Simulation summary

[PET-OMAD-S+D3(BJ) (machine-learned potential)] C8H10ClN3O (#2), external pressure of 1 GPa (remark: doubtful: it relaxed to a cell whose proportions differ from the given one's by over 8%): V/N = 9 Å³ per atom [measured: C8H10ClN3O (P-1) at ambient pressure: volume 10.06 Å³/atom (150 K, diffraction)]
[PBEsol+DMFT] Fe4PtNi (#191): max. long-lived d moment (PM state) = 1.744 Bohr magnetons, largest instantaneous d-electron local moment = 2.338 Bohr magnetons